DFT results

Calculations on Li2PtPb (F-43m) with r²SCAN+rVV10 yield a ρ of 10.41 g/cm^3, an energy relative to competing phases of -41 meV atom⁻¹, an atomisation energy per atom of 3.61 eV atom⁻¹ and a DOS at the Fermi level of 0.32 per eV per atom. With RPBE, we obtain for BaAu5 (P6/mmm) (compare: elements) a volume calculated with the RPBE functional of 23.66 Å³ per atom and a ΔE_f (RPBE) of -0.463 eV atom⁻¹. In the lab, it shows a volume of 21.23 Å³/atom (diffraction). With r²SCAN+rVV10, we obtain for a (01-15)-oriented TlHg2TaO6 surface (R-3) a surface energy per unit area of 1.07 J/m². Calculations on B2PN (P3m1) with r²SCAN yield a ρ of 3.14 g/cm^3, an energy relative to competing phases of 646 meV atom⁻¹ and an atomisation energy per atom of 5.42 eV atom⁻¹. Calculations on BaBr2·2H2O (C2/c) with DD-r²SCANH with spin-orbit coupling yield a calculated energy gap of 7.18 eV. With r²SCAN, we obtain for EuMo6S8 (R-3) an atomic volume of 18.9 Å³ per atom. When it is measured, the volume is 18.62 Å³/atom (112 K, diffraction). With RPBE, we obtain for a (111)-oriented ThAl2 surface (Fd-3m) (remark: on the Th side of (111), nearest to Al and Th) a dissociative chemisorption energy of CH4 with fragments on neighbouring sites at the RPBE level of 0.34 eV. Calculations on La2NiSb (Pnma) with r²SCAN+rVV10 yield a ρ of 6.90 g/cm^3, an energy relative to competing phases of -19 meV atom⁻¹, an atomisation energy per atom of 4.95 eV atom⁻¹ and a DOS at the Fermi level of 0.29 per eV per atom. Calculations on the (110) surface of CrTiO5 (Cmc21) (no spin) with r²SCAN+rVV10 yield an IP of 8.34 eV. Calculations on Ni2ZrAl (Fm-3m) with PBE yield a ρ of 6.80 g/cm^3, an energy relative to competing phases of -14 meV atom⁻¹, an atomisation energy per atom of 5.40 eV atom⁻¹ and a DOS at the Fermi level of 0.84 per eV per atom. With r²SCAN, we obtain for a (001)-oriented OsIr surface (Pmma) a surface energy per unit area of 3.01 J/m². Calculations on TiN-gated GaN with a 10-monolayer nitride barrier (layer sequence 9×Al, 1×Ga) and In in channel monolayer 4 at strain ε = −2.2% with PBE (remark: planes in order from the GaN) yield a sheet carrier density of 23.5 10¹²/cm², a mean value of the barrier height of 1.89 eV, a minimum nitride-plane buckling of 0.61 Å, a 2D electron gas depth of 8.14 Å and a subband splitting energy of 1.17 eV. Calculations on TlHgCl3 (Pnma) with r²SCAN+rVV10 yield a ρ of 6.34 g/cm^3, an energy relative to competing phases of -15 meV atom⁻¹ and an atomisation energy per atom of 2.43 eV atom⁻¹. Calculations on a (110)-oriented La2OsZn surface (Fm-3m) with r²SCAN+rVV10 yield a work function of 2.84 eV. With r²SCAN, we obtain for a (0001)-oriented surface of lithium niobite (LiNbO2) (alternate slab termination) (remark: may be polar) a surface energy per unit area of 2.28 J/m². Calculations on Sr2AlSbO6 (Fm-3m) with r²SCAN yield a formation energy from the elements of -2.79 eV atom⁻¹.